First-principles data

[rev-vdW-DF2] WSeTe (space group P3m1), neutral Se monovacancy (V_Se) (site 4 of 4), 36-atom cell: calculated maximum gap around the Fermi energy = 0.326 eV, calculated energy separation between the highest filled and lowest empty states = 0.326 eV
[DFT-r2SCAN] TiAs2 (space group Pnnm): density of electronic states g(E) within roughly 0.4 eV on either side of the Fermi level = 0.259 states/eV per atom
[WC] Li4SrN2 (space group I41/amd): lowest ω_opt(Γ) (< 0 if imaginary) = 72.22 cm^-1
[MACE-MPA-0 (machine-learned potential)] scrutinyite (lead(IV) oxide), (100) facet, 10.1 Å film: γ_surf = 0.9 J/m²
[RPBE] ZrSnSe4, 2D sheet (remark: doubtful): vacuum work function = 5.6 eV
[DFT-PBE] NbRu2Al (space group P4/mmm): volume = 15 A^3/atom; vs measured: NbRu2Al (Fm-3m): volume = 14.43 Å³/atom (diffraction)
[DFT (LDA)] BaZrO3 (BZO) (space group I4/mcm), substitutional As impurity at the O site (As_O) (site 1 of 2), 1 in 18 (remark: doubtful): calculated maximum gap around the Fermi energy = 0.729 eV; vs measured: undoped BaZrO3 (Pm-3m): band gap = 4.93 eV (powder, diffuse reflectance)
[PBE0@PBE] ordered Sn0.5Ge0.5Se (space group Pmc21), 2D sheet, 3 layers: calculated E_gap = 1.4 eV
[PBE+D3(BJ)] In4GaSb5 (space group R3m), (11-20) surface, 9.3 Å film: calculated E_gap = 0.7 eV; vs measured: bulk Ga0.2In0.8Sb (alloy, F-43m): band gap = 0.23 eV (polycrystal, 300 K, electrical and optical)
[DFT-PBEsol] AlGaO3 (space group R3c), (11-20) facet, 7.3 Å film: γ_surf = 1.8 J/m²
[r²SCAN+D3(BJ)+SOC] Te (tellurium), film with its surfaces parallel to the (100) planes, about 11 Å thick, with S for the outermost Te: density of electronic states g(E) within roughly 0.2 eV on either side of the Fermi level = 0.608 states/eV per atom
[PET-OMat-S (machine-learned potential)] NiCo2SiGe (space group P3m1): formation energy per atom = -0.3 eV per atom
[rev-vdW-DF2] PbGeO2 (space group Pc), 2D sheet, 2 layers: average nearest-neighbor distance = 2.003 angstrom, thickness excluding van der Waals radii = 8.414 angstrom, average layer-to-layer distance = 5.657 angstrom
[r²SCAN+D3(BJ)] TiS3 (titanium trisulphide) (space group P21/m), substitutional N impurity at the S site (N_S) (site 2 of 3), 1 in 24: total spin magnetic moment of the cell = 1 μ_B, highest spin moment of any atom = 0.072 μ_B
[PET-OMat-S (machine-learned potential)] ordered Hf0.5Ti0.5Si (space group P21/m), (010) facet, 3.7 Å film: γ_surf = 1.9 J/m²
[PET-OMAD-S (machine-learned potential)] ordered Ge0.25Sn0.625Si0.125 (space group R3m): formation energy per atom = 0.1 eV per atom
[DFT-PBE] cristobalite-type AlPO4 (space group I-4): cell length a = 5.079 angstrom, c = 7.459 angstrom, theoretical density = 2.105 g/cm^3, average nearest-neighbor distance = 1.578 angstrom, minimum atomic pair distance r_min = 1.542 angstrom; vs measured: AlPO4 (phase not stated): density = 2.57 g/cm³ (single crystal)
[PBE+D3] CdHgSeTe (space group R3m), (11-20) surface, 4.5 Å film (remark: doubtful: it includes the strain energy of another functional's geometry): γ_surf = 0.3 J/m²
[LDA+U] spinel MnRh2O4, neutral Rh monovacancy (V_Rh), 28-atom cell (remark: doubtful): total spin magnetic moment of the cell = 0.014 μ_B, highest spin moment of any atom = 4.494 μ_B
[PBE0@PBE] ordered GaTe0.25Se0.75 (space group Cm), 2D sheet, 1 layer (remark: doubtful): E_vac − E_VBM = 6.4 eV
[DFT-PBE] 4H-carborundum, (10-10) facet, 8.1 Å film, hydrogen-capped: E_vac − E_VBM = 5.0 eV
[PBE+D3(BJ)] 1T-HfS2 (space group P-3m1), Cl substituting for S, 1 in 18: cell length a = 3.594 angstrom, c = 5.791 angstrom, average nearest-neighbor distance at the 3-coordinate dopant site = 2.669 angstrom, ΔV/V (per-atom volumes) = -0.155 %
[rigid-ion Morse (force field)] h-magnesia, (11-20) facet, 8.7 Å film: γ_surf = 1.2 J/m²; vs measured: MgO (Fm-3m): mean surface energy = 0.957 J/m² (surface free energy, from surface enthalpy and entropy, powder heat capacity calorimetry)
[DFT-r2SCAN] MoWO6 (space group P4mm), V substituting for W, 1 in 4 (remark: doubtful: it includes the strain energy of another functional's geometry): substitution energy = 1.7 eV
[DFT-PBEsol] InAl2P2As (space group P3m1), substitutional Se impurity at the P site (Se_P) (next to 3 Al and 1 In), 25% Se: cell length a = 4.054 angstrom, c = 10.01 angstrom, average nearest-neighbor distance at the 4-coordinate dopant site = 2.593 angstrom, ΔV/V (per-atom volumes) = 3.886 %
[DFT-PBE] Al6PN2As3 (space group P31m), neutral P on the N site (P_N), 36-atom cell, from the pure elements: defect formation enthalpy ΔHf = 0.4 eV
[DFT-PBE] ordered Cd0.5Zn0.5Se (space group R3m): volume = 27 A^3/atom
[r²SCAN+rVV10] Sb2STe2 (space group R3m) (remark: doubtful: the k-points may have missed a band edge, or a crossing of bands): calculated E_gap = 0.4 eV
[DFT-HSE06] K3TaNb2O9 (space group Amm2): calculated maximum gap around the Fermi energy = 3.386 eV, calculated energy separation between the highest filled and lowest empty states = 3.386 eV
[DFT-r2SCAN] NaCl-type ytterbium(II) selenide: volume = 25 A^3/atom; vs measured: volume = 26.09 Å³/atom (diffraction)
[DFT-r2SCAN] In3Ga2AlAs6 (space group P3m1) (remark: doubtful: it includes the strain energy of another functional's geometry): formation energy per atom = -0.4 eV per atom
[SCAN] NbSnPtS6, 2D sheet: density of electronic states g(E) within roughly 0.4 eV on either side of the Fermi level = 0.307 states/eV per atom